## AsNS2F6 [C2/m], at 1 GPa
HSE06+D3(BJ) results
computed E_g: 3.35 eV

## tetragonal Co3Ni2Pt [P4/mmm]
r2SCAN results
total magnetic moment per atom: 1.28 Bohr magnetons per atom

## tetragonal Ru2SbZr [P4/mmm]
r2SCAN results
basal-plane resistivity due to electron-phonon scattering at 300 K: 103.6 micro-ohm cm
phonon contribution to the c-axis resistivity at 300 K: 31.27 micro-ohm cm
e-ph coupling constant: 0.559
electronic MFP λ_e (T = 300 K): 3.860 nm

## orthorhombic Co2LaLuSi2 [Imma], -1.2% strain applied along the [100] axis
PET-OMat-S (machine-learned potential) results
remark: doubtful: it relaxed to a cell whose proportions differ from the given one's by over 8%
E(ε) − E(0): 1.273 meV/atom
tension-positive uniaxial stress: -1.899 GPa

## Cd2HgZnSe3S [Pmm2], +2.4% biaxial strain in the (001) plane
r2SCAN results
E(ε) − E(0): 4.429 meV/atom
half-trace of the in-plane stress tensor (compression negative): 1.094 GPa

## ZnSnP2 [P-4m2]
PET-OMat-S (machine-learned potential) results
V/N: 23.2 Å3/atom

## Mg2Cd3S2Te3 [Imm2]
HLE17 results
harmonic mean of the directional hole effective masses: 0.657 m_e

## orthorhombic Cr5Pb [Cmmm], lattice fixed to that of V5Pb
r2SCAN results
remark: doubtful
minimum optical phonon frequency ω_min at the Γ point (imaginary modes negative): 81.22 cm⁻¹

## tetragonal Co3Ga4Ti [P4/mmm]
HISS results
V/N: 12.2 Å3/atom

## trigonal Ca2CoO2Se2Zn [P3m1]
optB88-vdW+U results
remark: not the ground state
computed E_g: 0.94 eV

## trigonal C4SiTaTi2 [P3m1], -2.4% strain applied along the [0001] axis
PBEsol results
V/N: 12.4 Å3/atom

## hexagonal S2Te2TiV [P-6m2]
LDA results
total magnetic moment per atom: 0.11 Bohr magnetons per atom

## monoclinic Ag2Co3Ni [C2/m]
PBEsol+DMFT results
largest long-lived d-shell local moment in the paramagnetic state: 1.117 μ_B
largest unscreened (instantaneous) d-shell local moment: 1.705 μ_B
quasiparticle mass enhancement: 3.160

## BN [F-43m], +1.2% uniaxial strain along [111]
DD-RSH-CAM results
computed min. direct gap: 11.43 eV
measured: BN (hexagonal (h-BN), P63/mmc): smallest direct gap = 6.4 eV (film, 300 K, photocurrent spectroscopy)

## MoTiAl2 [P4/mmm]
PBEsol results
V/N: 15.2 Å3/atom

## TaW3Ru2 [Cmmm]
HISS results
computed E_g: 0.00 eV

## ZrNbFe2 [P4/mmm]
HSE06 results
remark: doubtful
total magnetic moment per atom: 0.75 Bohr magnetons per atom

## hexagonal B4ScV [P6/mmm]
r²SCAN+SOC results
N(E) within ~0.2 eV of E_F: 0.196 states/eV per atom

## tetragonal GeMg2Te4 [I-42m]
r2SCAN results
minimum optical phonon frequency ω_min at the Γ point (imaginary modes negative): 47.36 cm⁻¹

## orthorhombic BiK2Li4Sb [Pmm2]
MACE-MPA-0 (machine-learned potential) results
minimum optical phonon frequency ω_min at the Γ point (imaginary modes negative): 60.19 cm⁻¹

## trigonal Ba2O6Os [P-3m1]
r2SCAN results
minimum optical phonon frequency ω_min at the Γ point (imaginary modes negative): 91.72 cm⁻¹
direction-averaged optical dielectric constant: 5.415
n_avg (long-wavelength limit, mean over directions): 2.327

## ScTiGe [P4/nmm]
r2SCAN results
V/N: 18.5 Å3/atom

## orthorhombic Al2CuIr [Cmme]
PET-OMat-S (machine-learned potential) results
V/N: 13.6 Å3/atom

## BaTiF6 [R-3m], -1.2% uniaxial strain along [11-20]
HSE06 results
computed min. direct gap: 6.831 eV